Calculated properties

Ni2PdIn (space group P4/mmm) by SevenNet-l3i5 (machine-learned potential) (remark: without LO-TO splitting) => highest optical phonon frequency at Γ 233 cm^-1
CsNa5Bi2 (space group P3m1) by DFT-r2SCAN (remark: without LO-TO splitting) => highest optical phonon frequency at Γ 199 cm^-1
tetragonal K2SrSnTe4 (space group I-42m) by DFT-r2SCAN (remark: without LO-TO splitting) => highest optical phonon frequency at Γ 180 cm^-1
tetragonal BaAg2SiSe4 (space group I-42m), ε_biax = +1% in the (001) plane by PET-OMAD-S (machine-learned potential) (remark: without LO-TO splitting) => highest optical phonon frequency at Γ 397 cm^-1
monoclinic ZrWSn2S8 (space group C2/m) by PET-MAD-S 1.6 (machine-learned potential) (remark: without LO-TO splitting) => highest optical phonon frequency at Γ 364 cm^-1
hexagonal gadolinium(III) oxide, ε_biax = -2.4% in the (10-10) plane by DFT-HSE06 (remark: without LO-TO splitting) => highest optical phonon frequency at Γ 493 cm^-1 [observed: unstrained Gd2O3 (Ia-3): highest zone-centre phonon 569 cm⁻¹ (powder, Raman)]
triclinic BeAg2GeTe3Se (space group P1) by DFT-PBEsol (remark: without LO-TO splitting) => highest optical phonon frequency at Γ 474 cm^-1
PdP2 (space group C2/c) by DFT-r2SCAN (remark: without LO-TO splitting) => highest optical phonon frequency at Γ 462 cm^-1